Simulation summary

rock-salt BiSc (No. 225), +1% uniaxial strain along [111] / DFT-PBEsol (remark: without LO-TO splitting) / maximum zone-center phonon frequency (no LO-TO splitting) 198 1/cm
LiI (No. 186), +2.4% biaxial strain in the (0001) plane / DFT-PBE (remark: without LO-TO splitting) / maximum zone-center phonon frequency (no LO-TO splitting) 281 1/cm; vs experiment: LiI (Fm-3m): highest zone-centre phonon 144 cm⁻¹ (film, far-infrared transmission)
Pt4ZrSr (No. 216) / PET-OMat-S (machine-learned potential) (remark: without LO-TO splitting) / maximum zone-center phonon frequency (no LO-TO splitting) 222 1/cm
ordered Cd0.25Zn0.75S0.75Se0.25 (No. 8) / Stillinger-Weber (force field) (remark: without LO-TO splitting) / maximum zone-center phonon frequency (no LO-TO splitting) 449 1/cm
Ti3SrBa2O9 (No. 25), +2% uniaxial strain along [010] / DFT-PBE (remark: without LO-TO splitting) / maximum zone-center phonon frequency (no LO-TO splitting) 669 1/cm
tetragonal GeO2, +0.8% uniaxial strain along [100] / SevenNet-l3i5 (machine-learned potential) (remark: without LO-TO splitting) / maximum zone-center phonon frequency (no LO-TO splitting) 789 1/cm; vs experiment: unstrained GeO2 (rutile, P42/mnm): highest zone-centre phonon 870 cm⁻¹ (single crystal, B2g, Raman)
Al2YInN4 (No. 111) / DFT-PBEsol (remark: without LO-TO splitting) / maximum zone-center phonon frequency (no LO-TO splitting) 657 1/cm
hcp Cd (P63/mmc), -2% biaxial strain in the (0001) plane / AM05 (remark: without LO-TO splitting) / maximum zone-center phonon frequency (no LO-TO splitting) 119 1/cm
TaSi7C8 (No. 160) / PET-MAD-S 1.6 (machine-learned potential) (remark: without LO-TO splitting) / maximum zone-center phonon frequency (no LO-TO splitting) 892 1/cm
HgZnSSe (R3m), at 4 GPa / Stillinger-Weber (force field) (remark: without LO-TO splitting) / maximum zone-center phonon frequency (no LO-TO splitting) 449 1/cm
In3GaSe3S, sheet, +1.5% biaxial strain in its plane / DFT-PBEsol (remark: without LO-TO splitting) / maximum zone-center phonon frequency (no LO-TO splitting) 290 1/cm
AuLiO (No. 70) / MACE-MPA-0 (machine-learned potential) (remark: without LO-TO splitting) / maximum zone-center phonon frequency (no LO-TO splitting) 480 1/cm
delta-TiH2 (Fm-3m), at 6 GPa / PET-OMat-S (machine-learned potential) (remark: without LO-TO splitting) / maximum zone-center phonon frequency (no LO-TO splitting) 1338 1/cm
CuNiCo2 (No. 139) / EAM (force field) (remark: without LO-TO splitting) / maximum zone-center phonon frequency (no LO-TO splitting) 310 1/cm
GaSc3YN5 (No. 107) / MACE-MPA-0 (machine-learned potential) (remark: without LO-TO splitting) / maximum zone-center phonon frequency (no LO-TO splitting) 685 1/cm
HfTe2 (P-3m1) / DFT (LDA) (remark: without LO-TO splitting) / maximum zone-center phonon frequency (no LO-TO splitting) 185 1/cm
SnO2 (No. 20) / DFT-r2SCAN (remark: without LO-TO splitting) / maximum zone-center phonon frequency (no LO-TO splitting) 948 1/cm; vs experiment: SnO2 (rutile, P42/mnm): highest zone-centre phonon 776 cm⁻¹ (single crystal, B2g, Raman)
rock-salt TiC (Fm-3m), at 6 GPa / revTPSS (remark: without LO-TO splitting) / maximum zone-center phonon frequency (no LO-TO splitting) 577 1/cm
MoW2O9 (No. 123) / PET-OMat-S (machine-learned potential) (remark: without LO-TO splitting) / maximum zone-center phonon frequency (no LO-TO splitting) 945 1/cm
AlCo2 (No. 164) / EAM (force field) (remark: without LO-TO splitting) / maximum zone-center phonon frequency (no LO-TO splitting) 347 1/cm
rock-salt YSe (Fm-3m), +2.4% biaxial strain in the (001) plane, other dimensions held / DFT-r2SCAN (remark: without LO-TO splitting) / maximum zone-center phonon frequency (no LO-TO splitting) 208 1/cm
Sc2CuInO4 (No. 187) / MACE-MPA-0 (machine-learned potential) (remark: without LO-TO splitting) / maximum zone-center phonon frequency (no LO-TO splitting) 697 1/cm
Ni2RuSi6 (No. 164) / PET-OMat-S (machine-learned potential) (remark: without LO-TO splitting) / maximum zone-center phonon frequency (no LO-TO splitting) 366 1/cm
fluorite-type CoSi2, at 12 GPa / DFT-r2SCAN (remark: without LO-TO splitting) / maximum zone-center phonon frequency (no LO-TO splitting) 385 1/cm